Computed values

In experiments on unstrained WO3 (P21/c), the volume is 13.22 Å³/atom (diffraction).
Q: What does SevenNet-l3i5 (machine-learned potential) give for γ-WO3 (+1.5% equibiaxial strain in (010))?
A: The volume is 14.8 A^3/atom.

Q: What does HSE give for Al3PO7 [R3m]?
A: The calculated energy band gap is 7.46 eV.

Q: What does r2SCAN+rVV10 give for C6H18Br2N2Pd [C2/m] (on the lattice of C6H18Cl2N2Pd)?
A: The ⟨dNN⟩ is 1.202 Å and the average Br-site bond length (3 nearest neighbors) is 2.427 Å.

Q: What does MACE-MPA-0 (machine-learned potential) give for Ga3Ni12Ir [P4/mmm]?
A: The arithmetic mean of the Voigt and Reuss shear moduli is 81.79 GPa, the Young's modulus (Voigt–Reuss–Hill average) is 214.1 GPa, the elastic constant C11 is 255.1 GPa, the elastic constant C12 is 153.3 GPa, the elastic constant C13 is 155.1 GPa and the elastic constant C33 is 244.3 GPa.